Simulation summary

In3NiPd (No. 156) by PET-OMAD-S (machine-learned potential) => volume 18.5 Å³ per atom
BiRbCs2F6 (No. 225) by r2SCAN meta-GGA => volume 23.6 Å³ per atom; vs observed: volume 22.96 Å³/atom (diffraction)
ordered Zr0.5Ti0.5Si (No. 25) by PET-OMAD-S (machine-learned potential) (remark: doubtful) => volume 15.8 Å³ per atom
Fe2Mn (No. 69), +0.8% biaxial strain parallel to (010) by PET-OMat-S (machine-learned potential) => volume 11.3 Å³ per atom
Ru2NbZrSi2 (No. 6), +2% [100] uniaxial strain by DFT (PBE) => volume 15.5 Å³ per atom
TiHfSr2O6 (No. 25) by PET-OMat-S (machine-learned potential) => volume 13.4 Å³ per atom
ordered Cs0.5Rb0.5Cl (No. 164), +3% biaxial strain parallel to (0001) by DFT-LDA => volume 36.2 Å³ per atom
NiTiSi (No. 189) by SevenNet-0 (machine-learned potential) => volume 13.1 Å³ per atom; vs observed: NiTiSi (Pnma): volume 13.19 Å³/atom (diffraction)
PbAu2PAs (No. 38) by SevenNet-0 (machine-learned potential) => volume 24.0 Å³ per atom
CrTi2CN2 (No. 164) by DFT (PBEsol) => volume 9.2 Å³ per atom
anti-CdCl2-type caesium oxide by r2SCAN meta-GGA => volume 34.4 Å³ per atom; vs observed: volume 33.10 Å³/atom (diffraction)
ZnB4Ge (No. 47) by DFT (PBEsol) => volume 9.5 Å³ per atom